According to DFT (r2SCAN), CaF2 [Fm-3m] (+1.5% biaxial strain in the (110) plane) has an electron effective mass of 0.56 m0. According to BLYP, NaBiTi2O6 [P4mm, no. 99] (remark: doubtful) has an electron effective mass of 0.88 m0. According to DFT-PBEsol, MgRhF6 [P3] has a ΔE_f of -2.2 eV atom⁻¹. According to PET-OMat-S (machine-learned potential), FeNi12Ag3 [P4/mmm, no. 123] (remark: without LO-TO splitting) has a maximum zone-center phonon frequency (no LO-TO splitting) of 276 1/cm. According to hybrid DFT (HSE06), Cu2HgSiTe3S [Pc, no. 7] has a density of 6.139 g/cm^3, a mean nearest-neighbor separation of 2.408 angstrom, an a of 6.905 angstrom, a b lattice parameter of 7.143 angstrom, a length of lattice vector c of 10.84 angstrom and a lattice angle β of the conventional cell of 128.8 degrees. According to DFT (r2SCAN), CoNiFe6 [Cmmm] (+6.75% shear strain between [010] and [100]) has a mean nearest-neighbor separation of 2.386 angstrom, a d_min(Fe–first shell) of 2.386 angstrom and a maximum first-shell bond length around iron of 2.544 angstrom. At the hybrid DFT (HSE06) level, Ag3Pd3InSb [Imm2] shows a calculated E_g of 0.0 eV. At the Stillinger-Weber (force field) level, Hg3Zn3Se4Te2 [P3m1] (-4.5% uniaxial strain along [0001], other dimensions held) shows a ΔE vs. the undeformed cell of 16.49 meV atom⁻¹ and a uniaxial stress (tension positive) of -4.481 GPa. At the SevenNet-0 (machine-learned potential) level, FeIr4Ni2Pd [Pm, no. 6] shows a ΔE_f of 0.1 eV atom⁻¹. At the DFT (LDA) level, Hf4ZrC4 [I4/m] shows a calculated E_g of 0.0 eV. According to LDA (VWN), Nb6C5P [P-31m] has an average DOS within approximately ±0.4 eV of the Fermi level of 0.485 states/eV per atom. According to SOGGA11, PdNi3Au3In3 [P3m1, no. 156] (-0.8% (0001) biaxial strain) has a calculated E_g of 0.0 eV. At the DFT (r2SCAN) level, BeNa2GeO4 [I-4] shows a directionally averaged hole effective mass (harmonic mean) of 2.047 m0, a Voigt–Reuss–Hill shear modulus of 46.22 GPa, an isotropic Young's modulus in the Voigt–Reuss–Hill (VRH) scheme of 118.6 GPa, an elastic modulus C11 of 194.2 GPa and an elastic modulus C12 of 50.56 GPa. According to HSE12, ScPdSb2 [P4/nmm, no. 129] has a calculated E_g of 0.0 eV. According to DFT (r2SCAN), NiCr2SnO6 [R3, no. 146] (+1.5% biaxial strain parallel to (11-20), zero out-of-plane strain) has a maximum atom-resolved spin moment of 2.920 Bohr magnetons, a ΔE vs. the undeformed cell of 6.262 meV atom⁻¹ and a mean in-plane stress (negative in compression) of 6.714 GPa. According to WC, zinc-blende MoN has an average DOS within approximately ±0.2 eV of the Fermi level of 1.082 states/eV per atom and a ⟨v_F⟩ of 3.679 10⁵ m/s. According to DFT-PBEsol, URuGa5 [P4/mmm, no. 123] (remark: not the ground state) has a mean atomic volume of 17 A^3/atom. According to DFT-PBEsol, MgZrPt [P-62m, no. 189] has an elastic modulus C33 of 138.8 GPa, an elastic modulus C44 of 58.86 GPa, a Poisson's ratio ν_H in the Hill approximation of 0.380, an aggregate compressional wave velocity V_P of 4.340 km/s, a transverse acoustic velocity v_T in polycrystalline form of 1.907 km/s and an elastic-constant Debye temperature T_D of 242.5 K. According to optB86b-vdW, YPd2Mg3 [P6/mmm, no. 191] has a mean atomic volume of 20 A^3/atom. At the MACE-MPA-0 (machine-learned potential) level, Hf2Cr2AlC3 [P6_3/mmc, no. 194] shows a mean atomic volume of 12 A^3/atom. At the OFR2 level, Cd2Ge3O8 [C2/m] shows an electron effective mass of 0.23 m0. According to rVV10, C2Cl4N3P [Cmcm] has a ΔE_f of -0.3 eV atom⁻¹. As measured, In2O3 (Ia-3) has a band gap of 2.7 eV. According to WC, Rh2O3(II)-type In2O3 has a calculated minimum direct energy gap of 0.883 eV. According to DFT (r2SCAN), CuInO2 [C2, no. 5] has an average DOS within approximately ±0.2 eV of the Fermi level of 0.363 states/eV per atom. According to DFT-PBEsol, ScGaBr6 [Fm-3m, no. 225] (cell parameters taken from YGaBr6) (remark: doubtful: the gap is so narrow that the bands may be inverted) has an electron effective mass of 0.18 m0. At the DFT (r2SCAN) level, V3Te4 [C2/m, no. 12] (+1.5% [100]/[010] shear strain) shows a calculated E_g of 0.0 eV. According to hybrid DFT (HSE06), MgSbS2I [C2/m, no. 12] has a density of 4.381 g/cm^3, a mean nearest-neighbor separation of 2.585 angstrom, an a of 13.15 angstrom, a b lattice parameter of 3.925 angstrom, a length of lattice vector c of 9.915 angstrom and a lattice angle β of the conventional cell of 92.76 degrees. In experiments on Hf (P63/mmc), the volume is 22.35 Å³/atom (diffraction). According to DFT-PBEsol, bcc Hf has a mean atomic volume of 21 A^3/atom. According to DFT-PBEsol, InAlSb2 [R3m, no. 160] has a calculated minimum direct energy gap of 0.403 eV. According to DFT (r2SCAN), HfNiSi3 [P2/m, no. 10] (-0.8% (100) biaxial strain) has a maximum first-shell bond length around nickel of 2.242 angstrom and a relative change in the (100) interplanar spacing of 0.555 %. At the PET-OMat-S (machine-learned potential) level, MoFeIrGe [F-43m] (remark: not the ground state) shows a Voigt–Reuss–Hill shear modulus of 69.96 GPa, an isotropic Young's modulus in the Voigt–Reuss–Hill (VRH) scheme of 187.2 GPa, an elastic modulus C11 of 265.8 GPa, an elastic modulus C12 of 155.3 GPa, an elastic modulus C44 of 81.95 GPa and a Poisson's ratio ν_H in the Hill approximation of 0.338. Experimentally, unstrained CaTiO3 (perovskite) has a band gap of 3.5 eV (approximate value). According to evGW0@r2SCAN, tetragonal CaTiO3 (+1.5% strain along the [110] axis, no transverse cell relaxation) has a calculated E_g of 4.3 eV.